r2SCAN+SOC gives the (10-10) face of ZrS in P6_3/mmc (8.7 Å thick layer) an E_vac − EF of 3.39 eV.
GGA-PBEsol gives a (0001) surface slab of Co (~8 Å thick, outermost Co replaced by Cu) an E_vac − EF of 5.06 eV.
DFT-LDA predicts that a freestanding sheet of 4H-NbSe2 (number of layers: 1) has an E_vac − EF of 5.70 eV. In experiments on NbSe2 (P63/mmc), the work function is 5.9 eV.
WC predicts that the (001) surface of In in I4/mmm (13.6 Å film) has an E_vac − EF of 4.05 eV. When In (tetragonal, In type, I4/mmm) is measured, the work function is 4.08 eV.